Calculated properties

## Tl4Ga4SSe7 (No. 156)
PBE+D3(BJ) results
theoretical band gap: 0.00 eV

## MnPtNi2 (No. 25), (001) plane strained biaxially by +1%
DFT-LDA results
magnetic moment: 1.17 μB/atom

## Janus SnSSe (No. 156), biaxially strained by +1.5% in the (0001) plane, cell otherwise fixed
LDA (VWN) results
theoretical band gap: 0.55 eV
measured: SnSSe (alloy, P-3m1): band gap = 1.59 eV (nanostructure, diffuse reflectance)

## α-cristobalite silicon(IV) oxide, +2% uniaxial strain parallel to [110]
GGA-PBEsol results
theoretical band gap: 5.51 eV
measured: unstrained SiO2 (amorphous): band gap = 8.9 eV (approximate)

## KLaSn2O6 (No. 123), -1% uniaxial strain parallel to [001]
PBE+D3(BJ) results
average electron effective mass: 0.22 m₀

## K2NiF4-type Sr2ZrO4, at 4 GPa
MS2 results
remark: doubtful
average electron effective mass: 0.51 m₀

## MoSnTe4 (No. 156)
rev-vdW-DF2 results
formation enthalpy: 0.01 eV atom⁻¹

## TaSbO5 (Amm2)
GGA-PBE results
average volume per atom: 14.4 Å³ per atom